In experiments on FePt (tetraferroplatinum, tetragonal, P4/mmm), the density is 15.16 g/cm³. According to DFT-PBEsol, FePt (R-3m) has a density of 15.40 g/cm³, a mean distance to the nearest neighbour of 2.659 Å, a lattice constant a of 2.690 Å, a lattice constant c of 12.95 Å and a mean distance from the Fe site to its 12 nearest neighbours of 2.675 Å.
At the WC level, a 2D sheet of MoSSe (remark: doubtful) shows an electron affinity of 3.65 eV.
According to DFT-PBEsol, Ga2AlP3 (P3m1, No. 156) (keeping the Ga2AlAs3 lattice) has an elastic constant C13 of 11.98 GPa, an elastic constant C33 of 120.4 GPa and an elastic constant C44 of 40.72 GPa.
Experiment gives SrZn2Ge2 (I4/mmm) a = 4.37, c = 10.61 Å. According to DFT-r2SCAN, SrZn2Ge2 (I4/mmm, No. 139) has a lattice constant a of 4.386 Å, a lattice constant c of 10.55 Å, a density of 5.953 g/cm³ and a mean distance to the nearest neighbour of 2.720 Å.
According to MEAM (force field), MnFeNi6 (P4/mmm, No. 123) has a bulk modulus of 181 GPa.
At the SCAN level, Ta2Si3C5 (R3m) (remark: doubtful: it includes the strain energy of another functional's geometry) shows a formation energy of -0.11 eV/atom.
According to PET-OMAD-S (machine-learned potential), orthorhombic nickel germanide (Pnma, No. 62) (applied [100]–[010] shear of +2.25%) has an energy relative to the unstrained cell of 2.233 meV/atom and a shear stress of 2.456 GPa.
According to SevenNet-0 (machine-learned potential), Co2NiIn (I4/mmm, No. 139) has a lowest optical phonon at the zone centre (negative if imaginary) of 64.40 cm⁻¹.
According to DFT-PBE, HfSi5C4Ge2 (Pmm2, No. 25) (ε_biax = -1.6% in the (100) plane) has a lattice constant a of 3.421 Å, a lattice constant b of 3.339 Å, a lattice constant c of 14.87 Å, a density of 5.009 g/cm³, a mean distance to the nearest neighbour of 2.035 Å and a shortest distance from Ge to its first shell of neighbours of 2.288 Å.
According to PBE+D3(BJ), CdZnSnO4 (Pmma, No. 51) (ε_biax = +1.6% in the (001) plane) has a calculated band gap of 0.45 eV.
At the r2SCAN+rVV10 level, TiVS4 (P-3m1, No. 164) (keeping the TiSnS4 lattice) (remark: doubtful) shows a density of states within about 0.2 eV of the Fermi level of 0.379 states/eV per atom and a spin polarisation near the Fermi level of 84.97 %.
At the PET-OMat-S (machine-learned potential) level, InGa3As2Sb2 (Pm, No. 6) (ε_biax = -3% in the (001) plane) shows a volume of 27.3 Å³/atom.
At the DFT-PBE level, PtNiGeSi (Pmn2_1, No. 31) (ε_biax = +2.25% in the (100) plane) (remark: doubtful: it includes the strain energy of another functional's geometry) shows an energy relative to the unstrained cell of -1.041 meV/atom.
At the PBE+D3(BJ) level, In3GaTe2Se2 (P3m1) shows a volume of 30.9 Å³/atom.
According to DFT-PBEsol, Pr2CuO4 (I4/mmm) (-3% uniaxial strain along [100], other dimensions held) has a magnetic moment of 0.50 μB/atom.
At the DFT-PBE level, KBa3Cr8As8 (P-1, No. 2) shows a formation energy of -0.45 eV/atom.
At the r2SCAN+D3(BJ) level, BiIr2NbS8 (Pmn2_1, No. 31) (ε_biax = +1% in the (001) plane) shows a longest distance from S to its first shell of neighbours of 2.657 Å and a strain normal to the (001) plane of -0.944 %.
At the DFT-PBE level, YScInN3 (I4mm, No. 107) shows a hole mass (harmonic mean over directions) of 0.380 m_e.
According to DFT-PBE, BaAl2ZrO6 (R32, No. 155) (at 4 GPa) has a lattice constant a of 5.364 Å, a lattice constant c of 13.18 Å, a density of 5.742 g/cm³, a mean distance to the nearest neighbour of 2.002 Å, a shortest distance from Zr to its first shell of neighbours of 2.073 Å and a longest distance from Zr to its first shell of neighbours of 2.073 Å.
At the DFT-PBEsol level, CaZnO2 (I41/amd) shows a lattice constant a of 4.659 Å, a lattice constant c of 8.605 Å, a density of 4.889 g/cm³, a mean distance to the nearest neighbour of 2.072 Å and a shortest distance from Zn to another atom of 1.992 Å.
According to HSE06@PBE, LiPSe2 (Cc, No. 9) has a calculated band gap of 1.46 eV.
According to PW91, Li3SeS2 (P4/mmm, No. 123) (at 5 GPa) has a density of states within about 0.2 eV of the Fermi level of 0.279 states/eV per atom.
According to HSE06@PBE, rhombohedral germanium telluride (ε_biax = -0.75% in the (0001) plane) has a calculated smallest direct gap of 0.749 eV.
At the DFT-r2SCAN level, a 2D sheet of BiInSe3 (remark: doubtful) shows an electron affinity of 4.95 eV.